LDA+U predicts that cubic Cs2NaFeF6 (Fm-3m) (remark: doubtful) has a harmonic average of the effective mass of holes over crystal directions of 8.236 m_0.
PBE+D3(BJ) gives hexagonal ordered W0.5Mo0.5Se2 (P-6m2) a harmonic average of the effective mass of holes over crystal directions of 0.881 m_0.
PW91 gives rhombohedral ZnHfO3 (R3c) a harmonic average of the effective mass of holes over crystal directions of 2.703 m_0.
PBE predicts that double perovskite Ba2CaMoO6 (-3% biaxial strain in the (001) plane) (remark: doubtful) has a harmonic average of the effective mass of holes over crystal directions of 1.788 m_0.
PBE gives orthorhombic SrPbZr2O6 (Pmm2) (remark: doubtful) a harmonic average of the effective mass of holes over crystal directions of 1.924 m_0.
PBEsol gives K2O6BrCl (R3m) (+3.6% uniaxial strain along [1-100], other dimensions held) a harmonic average of the effective mass of holes over crystal directions of 2.475 m_0, an E(ε) − E(0) of 2.344 meV per atom and a longitudinal stress in uniaxial tension (+) or compression (−) of 1.141 GPa.
PBEsol gives monoclinic Sn3GeSi2N8 (Pm) (+3% biaxial strain in the (001) plane, other dimensions held) (remark: doubtful) a harmonic average of the effective mass of holes over crystal directions of 1.821 m_0.
PBE gives rhombohedral ordered CsCl0.5Br0.5 (R-3m) (remark: doubtful) a harmonic average of the effective mass of holes over crystal directions of 2.409 m_0.
PBEsol gives trigonal Ba3SrTa2O9 (P-3m1) (+1% biaxial strain in the (11-20) plane) a harmonic average of the effective mass of holes over crystal directions of 1.562 m_0, an E(ε) − E(0) of 1.545 meV per atom and an average in-plane stress (tensile positive) of 1.749 GPa.
revPBE predicts that orthorhombic BaSrZr2O6 (Imm2) (-3% biaxial strain in the (010) plane) (remark: doubtful) has a harmonic average of the effective mass of holes over crystal directions of 2.304 m_0.
PBE+U gives rhombohedral Zn2TiGeO6 (R3) (on the lattice of Zn2SnGeO6) (remark: doubtful) a harmonic average of the effective mass of holes over crystal directions of 2.304 m_0.
SCAN predicts that orthorhombic NaOH (+4.5% biaxial strain in the (001) plane) has a harmonic average of the effective mass of holes over crystal directions of 1.497 m_0.
rVV10 predicts that monoclinic ordered GeS0.5Se0.5 (P2_1/c) has a harmonic average of the effective mass of holes over crystal directions of 0.480 m_0, a shear modulus (VRH average) of 16.21 GPa, a VRH Young's modulus of 40.97 GPa, a Γ-point frequency of the computational cell's topmost phonon branch of 278.4 cm^-1, an energy relative to the ordered Pm structure of -1.312 meV per atom and a VRH Poisson's ratio of 0.264.
r²SCAN gives monoclinic LiAgF4 (P2_1/c) (remark: doubtful) a harmonic average of the effective mass of holes over crystal directions of 4.420 m_0.
r²SCAN predicts that orthorhombic Pb2TiSnO6 (Pmm2) has a harmonic average of the effective mass of holes over crystal directions of 0.596 m_0.
PBE gives cubic HfO2 (Fm-3m) a harmonic average of the effective mass of holes over crystal directions of 0.722 m_0.
PBEsol gives monoclinic Li2TaNbO6 (C2) (remark: doubtful) a harmonic average of the effective mass of holes over crystal directions of 1.462 m_0.
optB86b-vdW gives HfGeSi2O8 (Pm) (+3% biaxial strain in the (010) plane, other dimensions held) a harmonic average of the effective mass of holes over crystal directions of 1.791 m_0.
PBEsol gives rhombohedral SnSi5C6 (R3) a harmonic average of the effective mass of holes over crystal directions of 0.637 m_0.
revPBE gives YTaO4 (P21) (+2% biaxial strain in the (001) plane) (remark: doubtful) a harmonic average of the effective mass of holes over crystal directions of 2.286 m_0.
revPBE+D3(BJ) gives monoclinic ordered Sn0.5Si0.5O2 (P2) (at 3 GPa) a harmonic average of the effective mass of holes over crystal directions of 2.204 m_0.
r2SCAN+rVV10 predicts that orthorhombic InB7N8 (Cmm2) (at 4 GPa) (remark: doubtful) has a harmonic average of the effective mass of holes over crystal directions of 0.692 m_0.
r²SCAN gives CuCrO2 (C2/m) (+1.6% uniaxial strain along [001]) a harmonic average of the effective mass of holes over crystal directions of 1.575 m_0 and a max. atomic spin moment ms of 2.802 μ_B. When unstrained CuCrO2 (R-3m) is measured, the ordered moment is 2.8 μB (single crystal, for Cr, 5 K, neutron diffraction).
LDA gives orthorhombic SiMoN2Br4 (Amm2) a harmonic average of the effective mass of holes over crystal directions of 0.918 m_0.